Calculated properties

FeCu2In4 (Fmmm)
functional: DFT (r2SCAN)
average volume per atom: 18.4 Å3/atom

PtPd3Ni4 (I4/mmm)
functional: DFT-PBEsol
average volume per atom: 12.7 Å3/atom

cadmium oxide (CdO) (Pm-3n)
functional: DFT-PBEsol
average volume per atom: 20.1 Å3/atom
measured: CdO (Fm-3m): volume 12.94 Å³/atom (diffraction)

TiFeH (Pmma)
functional: DFT-PBEsol
average volume per atom: 9.1 Å3/atom

Sc8As2SeS5 (Immm)
functional: PET-OMAD-S (machine-learned potential)
average volume per atom: 18.1 Å3/atom

Y4MnRe5Ni2Si8 (I-42m)
functional: DFT-PBEsol
average volume per atom: 16.1 Å3/atom

Tl4InBr5 (I4/m)
functional: PET-MAD-S 1.6 (machine-learned potential)
average volume per atom: 37.0 Å3/atom

ZrTiSn (P-62m)
functional: DFT-PBEsol
average volume per atom: 20.3 Å3/atom

La3Ir3Ga2 (Cmcm)
functional: PET-OMat-S (machine-learned potential)
average volume per atom: 22.6 Å3/atom

Hf2FeCu (Fm-3m)
functional: DFT (r2SCAN)
average volume per atom: 16.2 Å3/atom

Rb2NbO3F (I4mm)
functional: DFT (r2SCAN)
average volume per atom: 16.6 Å3/atom

GaGe2Bi (I-42d)
functional: DFT-PBEsol
average volume per atom: 27.3 Å3/atom

SrBiO3 (R-3)
functional: DFT-PBEsol
average volume per atom: 15.6 Å3/atom
measured: SrBiO3 (P21/c): volume 15.38 Å³/atom (diffraction)

Al5P2As2Sb (Cm)
functional: DFT (r2SCAN)
average volume per atom: 23.1 Å3/atom

La3Ni2IrZn3 (P-6)
functional: DFT-PBEsol
average volume per atom: 19.5 Å3/atom

CsCuCdS2 (Cmme)
functional: vdW-DF2
average volume per atom: 30.1 Å3/atom

Sc6Se5S (C2/m)
functional: r²SCAN+D3(BJ)
average volume per atom: 19.7 Å3/atom

Cs2Cu2Cd2Se3S (Cm)
functional: DFT-PBEsol
average volume per atom: 27.9 Å3/atom

CsPb2Cl5 (Immm)
functional: DFT (r2SCAN)
average volume per atom: 31.3 Å3/atom
measured: CsPb2Cl5 (I4/mcm): volume 30.19 Å³/atom (223 K, diffraction)

Ca2PdPtO6 (P312)
functional: SevenNet-0 (machine-learned potential)
average volume per atom: 14.1 Å3/atom

Hg3ZnS4 (Cm)
functional: DFT-PBEsol
average volume per atom: 23.7 Å3/atom

Rb2IrClBr5 (I4mm)
functional: DFT-PBEsol
average volume per atom: 29.7 Å3/atom

GaSnBi (Cm)
functional: hybrid DFT (HSE06)
remark: doubtful: the k-mesh, or the interpolation on it, may be too coarse
average volume per atom: 25.7 Å3/atom

CaZn3Ga (I4mm)
functional: DFT-PBEsol
average volume per atom: 18.3 Å3/atom

Sr4AsPClBr (P2/m)
functional: DFT (LDA)
average volume per atom: 29.2 Å3/atom

C40 tantalum disilicide
functional: SCAN
average volume per atom: 14.3 Å3/atom
measured: volume 14.47 Å³/atom (diffraction)

Sr2CoReO6 (P21/c)
functional: DFT (r2SCAN)
remark: not the ground state
average volume per atom: 12.2 Å3/atom
measured: Sr2CoReO6 (I4/m): volume 12.30 Å³/atom (diffraction)

Mg3SiO (Imma)
functional: MACE-MPA-0 (machine-learned potential)
remark: doubtful
average volume per atom: 15.4 Å3/atom

Hf4CuP (P4/mcc)
functional: DFT (r2SCAN)
average volume per atom: 18.1 Å3/atom

LaB2 (P6/mmm)
functional: r²SCAN-L
average volume per atom: 13.8 Å3/atom

D019 WIr3
functional: PET-OMAD-S (machine-learned potential)
average volume per atom: 14.3 Å3/atom
measured: volume 14.35 Å³/atom (diffraction)

MgGe2O5 (Pbam)
functional: rigid-ion Morse (force field)
average volume per atom: 10.4 Å3/atom